DFT results

CoNiB2(100) (C2/m, #12), 3.6 Å thick film / PBE / mean density of states in a window of roughly ±0.2 eV centred on E_F: 0.614 states/eV per atom
ZrSeTe (R3m) / PBE (remark: doubtful) / mean density of states in a window of roughly ±0.2 eV centred on E_F: 0.275 states/eV per atom
FeSi-type PtAl / PBE / atomic volume: 14.8 Å³ per atom
HfSSe (P3m1, #156), Te dopant on a S site (site 3 of 3), 1 out of 12 / PBE (remark: doubtful: it includes the strain energy of another functional's geometry) / substitution energy: 1.16 eV
Ta2PdS6 (C2/m, #12), atomically thin sheet, 1 layer thick / LDA / workfunction: 5.83 eV
K4CdAs2 (R-3m, #166), Ca dopant on a K site (10-fold site), 1 out of 16 / r2SCAN / a-axis length: 5.754 Å / c: 27.40 Å / average distance from the dopant site to its 10 nearest neighbors: 3.647 Å / relative change in volume per atom: -2.766 %
BN (P-6m2), sheet, 1 layer / HSE06@PBE / theoretical energy band gap: 5.65 eV; vs measured: BN (P-6m2): optical gap = 5.83 eV (film, 1 layer, UV-vis absorption)
1T-SnSSe / HSE06@PBE / theoretical energy band gap: 1.40 eV; vs measured: SnSSe (alloy, P-3m1): band gap = 1.59 eV (nanostructure, diffuse reflectance)
RuGeS (Pmn2_1, #31) / WC (remark: doubtful: it includes the strain energy of another functional's geometry) / E_f: -0.50 eV per atom
B2 AlRu(110), 10.6 Å thick film / PBEsol (remark: doubtful: it includes the strain energy of another functional's geometry) / surface energy per unit area: 2.56 J/m2
TaWMoP3 (P3m1, #156), neutral Ta antisite on the W site, vs. pure elements, 24 atoms/cell / optB88-vdW (remark: doubtful: it includes the strain energy of another functional's geometry) / E_form: -1.02 eV
Cd2Zn4S5Se (P3m1, #156), Ag dopant on a Cd site (next to 1 S and 3 Se), 1 out of 6 / PET-MAD-S 1.6 (machine-learned potential) / substitution energy: 1.53 eV
SnSiO4 (P2, #3), N dopant on an O site (site 5 of 6), 8.33% N-doped / PBEsol / average distance from the impurity site to its closest neighbour: 1.767 Å
In7SnSb6As2 (Cm, #8), distant dopant pair / optB88-vdW / theoretical ε(lowest unoccupied) − ε(highest occupied): 0.000 eV
Na3OCl (Pm-3m, #221), neutral Li interstitial defect, 40-atom simulation cell / vdW-DF-C09 / theoretical largest energy gap near the Fermi level: 2.047 eV / theoretical ε(lowest unoccupied) − ε(highest occupied): 0.000 eV
KCuMnS2 (I-4m2) / MACE-MPA-0 (machine-learned potential) / bulk modulus B_0: 27 GPa
2H-SiC (P6_3mc, #186), neutral F interstitial defect, silicon-rich, 48 atoms/cell / LDA (remark: doubtful: it includes the strain energy of another functional's geometry) / E_form: 1.41 eV
HfZrMo2Si2 (Pmc2_1, #26), neutral Hf antisite on the Zr site, 24-atom simulation cell / vdW-DF-cx / mean density of states in a window of roughly ±0.4 eV centred on E_F: 0.462 states/eV per atom
SnGeSi4(010) (Imm2, #44), H-capped slab of thickness 18.0 Å / PET-MAD-S 1.6 (machine-learned potential) / γ (relative to bulk and molecular H2): 0.255 J/m2
CdZnO2 (P4/mmm, #123) / PBEsol+SOC / mean density of states in a window of roughly ±0.4 eV centred on E_F: 0.042 states/eV per atom
MoSSe (P-3m1, #164), atomically thin sheet, 1 layer thick / rVV10 (remark: doubtful) / ionisation energy: 5.38 eV
Sn2Ge3Si3 (P1, #1), neutral Ge antisite on the Sn site (next to 2 Ge, 1 Si and 1 Sn), 32-atom simulation cell / HSE06@PBE / theoretical largest energy gap near the Fermi level: 0.737 eV / theoretical ε(lowest unoccupied) − ε(highest occupied): 0.737 eV
MgI2O6 (P3, #143), atomically thin sheet, 1 layer thick / revTPSS / theoretical energy band gap: 3.04 eV
Ti2NbN3(010) (Immm, #71), 6.5 Å thick film / PBE / average nearest-neighbor distance: 2.075 Å / vertical distance between the film's topmost and bottommost nuclei: 4.519 Å / shortest nearest-neighbor distance: 1.990 Å
CdCr2Se4 (I41/amd) / RPBE / largest on-site spin moment: 3.195 Bohr magnetons
TiTaC2 (R-3m, #166), Zr dopant on a Ta site, 1 out of 7 / PET-OMat-S (machine-learned potential) / substitution energy: -0.22 eV
Ba3PbS4O12 (Pm) / PBEsol / theoretical density: 4.949 g cm⁻³ / average nearest-neighbor distance: 1.764 Å / a-axis length: 6.982 Å / unit cell dimension b: 5.529 Å / c: 8.166 Å / cell angle beta (conventional cell): 90.48 degrees
TiSnS4, (110) slab, slab thickness of about 8 Å, surface indexed in the ordered cell / LDA / E_vac − E_CBM: 5.75 eV
ZrTi2N3(010) (Immm, #71), 6.5 Å thick film / PET-OMat-S (machine-learned potential) / surface energy per unit area: 1.10 J/m2
TiTaW2(010) (Cmm2, #35), 9.2 Å thick film / PET-OMAD-S (machine-learned potential) / surface energy per unit area: 2.75 J/m2
PbS, atomically thin sheet / HSEsol / theoretical energy band gap: 1.95 eV
WSeTe (P-3m1, #164), atomically thin sheet, thickness of 2 layers / GLLB-SC / theoretical energy band gap: 1.37 eV